compound & space group & case & theory & remark & result & experimental value \\
\hline
AsSe2 & C2/m & at 4 GPa & ωB97X & - & computed energy band gap 4.85 eV & - \\
CuCo2Ti3 & P4/mmm & - & HSE06 hybrid DFT & without LO-TO splitting & ω_max(Γ) 259 1/cm & - \\
AgZrGe & I4/mmm & - & WC & - & mean density of states in a window of roughly ±0.2 eV centred on E_F 0.283 states/eV per atom & - \\
FePd3Ag & Cmcm & - & MACE-MPA-0 (machine-learned potential) & - & shear modulus (VRH average) 51.28 GPa; E_Hill 138.0 GPa; Voigt-Reuss-Hill Poisson ratio ν_VRH 0.345; v_L (polycrystal) 4.552 km s⁻¹; transverse elastic wave velocity in the polycrystal 2.213 km s⁻¹; Debye temperature Θ_D from the average sound velocity 298.1 K & - \\
Co2RhTa & P4/mmm & -1% (100) biaxial strain & DFT (PBEsol) & - & mean density of states in a window of roughly ±0.2 eV centred on E_F 0.849 states/eV per atom; mean Fermi speed 3.113 10⁵ m/s; energy difference ΔE with respect to the unstrained lattice 3.531 meV per atom; average of the two in-plane principal stresses (tension taken as positive) -4.388 GPa & - \\
Sc2Te3 & Fddd & +1.5% (100) biaxial strain & DFT (PBEsol) & - & energy difference ΔE with respect to the unstrained lattice 3.165 meV per atom; average of the two in-plane principal stresses (tension taken as positive) 1.155 GPa & - \\
Sn2Zn2SeTe3 & P3m1 & - & rev-vdW-DF2 & - & enthalpy of formation -0.20 eV/atom & - \\
YBrClI & P-1 & under uniaxial strain of +1% in the [010] direction, other dimensions fixed & MACE-MPA-0+D3(BJ) (machine-learned potential) & - & energy difference ΔE with respect to the unstrained lattice 0.653 meV per atom; axial stress under uniaxial loading (tensile positive) 0.673 GPa & - \\
Al4CuIr5 & P4/mmm & (001) plane strained biaxially by -1.5%, remaining dimensions unchanged & optB88-vdW & - & mean density of states in a window of roughly ±0.2 eV centred on E_F 0.258 states/eV per atom & - \\
NbNO2F6 & C2/m & - & r²SCAN+D3(BJ) & - & calculated density 3.182 g/cm3; cell angle beta (conventional cell) 91.48 deg; min. F–1NN distance 1.896 Å & - \\
CoCa3O & Pm-3m & parallel spins & HISS & - & total magnetic moment per atom 0.23 μB/atom & - \\
Sn2PbTe3 & P-3m1 & - & RPA@r²SCAN & - & enthalpy of formation -0.33 eV/atom & - \\
NiPdPt2Co2 & P4mm & (001) plane strained biaxially by +1.5%, remaining dimensions unchanged & DFT (PBEsol) & - & mean density of states in a window of roughly ±0.2 eV centred on E_F 1.162 states/eV per atom; spin polarization around the Fermi energy -63.76 %; largest local spin magnetic moment μ_spin 1.933 μB; average of the two in-plane principal stresses (tension taken as positive) 7.495 GPa & - \\
HgSnPb2Te4 & P2/m & - & MACE-MPA-0 (machine-learned potential) & without LO-TO splitting & ω_max(Γ) 101 1/cm & - \\
ordered Sn0.5Si0.5C & R3m & - & rev-vdW-DF2 & - & cell volume per atom 13.6 Å³/atom & - \\
CH5NS2 & Pc & at 4 GPa & HSE06+D3 & - & computed energy band gap 2.18 eV & - \\
Ru6FeW & P4/mmm & under +1.12% shear between [001] and [110] & HSE06 hybrid DFT & not the ground state & mean density of states in a window of roughly ±0.4 eV centred on E_F 0.836 states/eV per atom; spin polarization around the Fermi energy -1.18 %; largest local spin magnetic moment μ_spin 3.421 μB & - \\
AlZnSc2 & P4/mmm & - & r2SCAN meta-GGA & - & B_0 82 GPa & - \\
MoCo6Ti5 & Cmmm & - & DFT (PBEsol) & - & total magnetic moment per atom 0.54 μB/atom & - \\
LaSr5N4 & C2/m & (100) plane strained biaxially by +1%, remaining dimensions unchanged & r2SCAN meta-GGA & - & average nearest-neighbor distance 2.571 Å; min. Sr–1NN distance 2.521 Å; longest Sr bond length in the first coordination shell 2.801 Å & - \\
MoTiNb2Se8 & Pmm2 & - & r²SCAN+D3(BJ) & - & cell volume per atom 21.7 Å³/atom & - \\
Ta2FeBa3O9 & P-3m1 & +3% (0001) biaxial strain & r2SCAN meta-GGA & - & a-axis lattice constant 5.948 Å; c-axis length 6.975 Å; calculated density 7.566 g/cm3; average nearest-neighbor distance 2.176 Å; longest Ta bond length in the first coordination shell 2.113 Å; lattice strain Δd/d_0 of the (0001) planes -1.984 % & - \\
TiGa2O5 & Cmcm & - & vdW-DF3-opt2 & - & conduction-band effective mass 1.35 m_e & - \\
USb2O6 & P-3m1 & - & MS0 & - & cell volume per atom 13.2 Å³/atom & USb2O6 (C2/m): volume 14.96 Å³/atom (diffraction) \\